First-principles data

compound & symmetry & observed & theory & result \\
\hline
monoclinic Ca$_{2}$GaGe$_{3}$ & #8 & - & DFT-r2SCAN & energy of formation -0.4 eV per atom \\
orthorhombic GeHSe & #71 & - & DFT-HSE06 & calculated least direct gap 1.34 eV; calculated band gap with spin-orbit coupling 1.24 eV \\
BaYAu2Ge2 & P-3m1 & - & DFT-r2SCAN & resistivity times mean free path along worst axis 23.6 ×10⁻¹⁶ Ω m² \\
cubic Ba$_{2}$InPaO$_{6}$ & #225 & - & r2SCAN shifted to the HSE06 gap & refractive index at long wavelengths 1.95; electronic permittivity 3.80; refractive index at 589 nm 1.98; Abbe number 45; onset of direct absorption at 1 per μm 6.01 eV; calculated onset above band gap 0.79 eV \\
wurtzite InAs & - & InAs (wurtzite, P63mc): band gap = 0.44 eV (nanostructure, 300 K, polarized photocurrent spectroscopy) & DFT-HSE06 & calculated band gap 0.5 eV \\
tetragonal La$_{2}$HfIr$_{4}$Ge$_{3}$ & #115 & - & DFT-r2SCAN & states at Fermi level with spin-orbit coupling 0.41 per eV per atom \\
Al4 Co2 Ir1 Ni1 & R$\bar{3}$m & - & DFT-r2SCAN & elastic constant (C11) 349 GPa; elastic constant (C12) 109 GPa; elastic constant (C13) 88.4 GPa; elastic constant (C33) 377 GPa; elastic constant (C44) 97.6 GPa; elastic constant (C14) -30.2 GPa \\
triclinic C$_{14}$H$_{17}$NO$_{2}$S$_{3}$ & #2 & - & r2SCAN+rVV10 & mean electron mass 18.00 electron masses \\